Simulation summary

Within r2SCAN, Ra(N₃)₂ [I422] is found to have a volume of 18 Å³/atom.
Mn(AsF₆)F₂ [Imm2] was studied in r2SCAN+U+rVV10, where its volume equals 12 Å³/atom.
BaMgSiS4 [Ama2] was studied in r2SCAN+rVV10, where its volume equals 25 Å³/atom.
LuHfBO5 [C2/c] was studied in r2SCAN, where its volume equals 11 Å³/atom.
Within HSE06, HgSO₄ [Pmn2₁] is found to have a volume of 13 Å³/atom. When it is measured, the volume is 12.65 Å³/atom (diffraction).
Hf₂NiCu [Amm2] was studied in PBE, where its volume equals 17 Å³/atom.
AsPH₄Cl₂ [Cm] was studied in r2SCAN+D4, where its volume equals 17 Å³/atom.
KCdSb [P4/nmm] was studied in r2SCAN, where its volume equals 32 Å³/atom.
Within HSEsol, cubic double perovskite Cs₂InSbBr₆ is found to have a volume of 39 Å³/atom.
Within r2SCAN, Ti3Pb [P63/mmc] is found to have a volume of 19 Å³/atom.
Within r2SCAN, Ca₂Pt₉B₆ [P6/mmm] is found to have a volume of 15 Å³/atom.
Within r2SCAN, Zr₅Al₃ [I4/mmm] is found to have a volume of 20 Å³/atom.
Rb₂Sn₂O₅ [C2/m] was studied in r2SCAN+rVV10, where its volume equals 18 Å³/atom.
Within r2SCAN+U, NiAuF₆ [R3̄] is found to have a volume of 13 Å³/atom.
MgMnO₂ [R3̄m] was studied in r2SCAN+U, where its volume equals 10 Å³/atom.
Within PBE, KAuO [I4/mmm] is found to have a volume of 23 Å³/atom.
Ti3FeB5 [Cmcm] was studied in r2SCAN, where its volume equals 9 Å³/atom.
KAgO2 [P4/mmm] was studied in r2SCAN, where its volume equals 16 Å³/atom.
Li₂MgZnAs₂ [P4̄m2] was studied in r2SCAN, where its volume equals 18 Å³/atom.
AgScS₂ [R3̄m] was studied in r2SCAN, where its volume equals 23 Å³/atom.
Within r2SCAN, YNiSi₂ [Immm] is found to have a volume of 16 Å³/atom.
Within HSE06, BaSO₄ [P2₁/c] is found to have a volume of 15 Å³/atom. In experiments on BaSO4 (Pnma), the volume is 14.45 Å³/atom (diffraction).
Within r2SCAN+rVV10, La2InS4Cl [Pbam] is found to have a volume of 22 Å³/atom.
Ba₃Eu₂O₅Br [Pmmm] was studied in r2SCAN+rVV10, where its volume equals 22 Å³/atom.